Computed values

PET-OMat-S (machine-learned potential) predicts that Zn2SSe in R3m has an atomic volume of 21.9 Å³/atom.

GGA-PBEsol predicts that SbTe₂I in Pmma, #51 has an atomic volume of 34.8 Å³/atom.

GGA-PBE gives CdZn₅O₆ in P3m1, #156 an a of 3.324 Å and a lattice parameter c of 16.33 Å.

PBE+D3(BJ) gives a substitutional phosphorus impurity at the oxygen site (P(O)) (next to 3 Sn) in ZrSnO₄ in P3̄m1, #164 (1/16 substitution) a substitution energy of 4.63 eV.

mBJ predicts that Cr₂O₃ in R3̄c, #167 has a largest local magnetic moment (spin contribution) of 2.723 μB. When it is measured, the ordered moment is 2.8 μB (for Cr, 4.2 K).

RPBE predicts that MoB₂ in P6₃/mmc, #194 has a DOS within ~0.4 eV of EF of 0.293 states/eV per atom.

r²SCAN gives a (001)-cut slab of TiAu₂ (~13 Å thick, outermost Au replaced by Hg) (remark: doubtful) a magnetic moment of 0.22 μB per atom.

GGA-PBE gives low cristobalite (SiO₂) a calculated Eg^dir of 5.616 eV. When SiO2 (P42/mnm) is measured, the optical gap is 8.75 eV (single crystal, 290 K, optical absorption threshold).

LAK gives a (111)-oriented surface of vacancy-ordered double perovskite Rb₂TeCl₆ (film thickness 18.3 Å) a calculated Eg^dir of 2.999 eV.

GGA-PBEsol gives a (0001)-cut slab of Ga (approximately 12 Å thick) an a of 7.021 Å, an average nearest-neighbour interatomic distance of 2.630 Å and a height difference Δz between the highest and lowest atoms of 10.53 Å.

GGA-PBEsol predicts that a (112̄0)-oriented surface of CdZn₄S₅ in R3m, #160 (film thickness 5.8 Å) has a VBM depth below vacuum of 6.12 eV.

HSE06@PBE predicts that a substitutional nitrogen impurity at the oxygen site (N(O)) in MgZnO₂ in P4̄m2, #115 (1/16 substitution) has a calculated energy gap between occupied and unoccupied states of 1.905 eV, a total spin moment per cell of 1 μB and a largest local magnetic moment (spin contribution) of 0.250 μB.